Simulation summary

According to DFT-PBE, a neutral O vacancy (site 2 of 3) in Mg4MnO5 (R-3m) (40-atom cell) (remark: doubtful: the moment doesn't fit the electron count, so bands are partly filled on this k-mesh) has a total spin moment per cell of 18.87 μ_B and a maximum site-projected spin moment of 4.396 μ_B. At the DFT-PBEsol level, the (010) surface plane of orthorhombic Br3CsPb (thickness t = 4.5 Å) shows an E_vac − E_VBM of 6.35 eV. In experiments on Br3CsPb (orthorhombic perovskite, Pnma), the ionisation energy is 5.61 eV (film, UPS). At the DFT-PBEsol level, C4TaZr3 (R-3m) shows a D(E) averaged from about 0.4 eV below to about 0.4 eV above EF of 0.235 states/eV per atom. At the DFT-HSE06 level, NbO8ScSi2 (I-4m2) shows a computed maximum gap around the Fermi energy of 4.504 eV and a computed E_LUMO − E_HOMO of 4.504 eV. At the LAK level, a P-on-Ge substitution in CGeSi2 (P3m1) (substitution level 1/9) shows a D(E) averaged from about 0.4 eV below to about 0.4 eV above EF of 0.172 states/eV per atom. According to DFT-PBEsol, the (11-20) surface plane of C2SiZr (P3m1) (thickness t = 8.3 Å) has a surface energy σ of 1.30 J/m^2. According to MACE-MPA-0 (machine-learned potential), the (110) surface of Ta2O5 (Cmmm) (14.9 Å film) has a surface energy σ of 0.59 J/m^2. According to SevenNet-0 (machine-learned potential), an Al-on-Zn substitution in Be4PdZn (F-43m) (substitution level 1/4) has a substitution energy E_sub of -0.13 eV.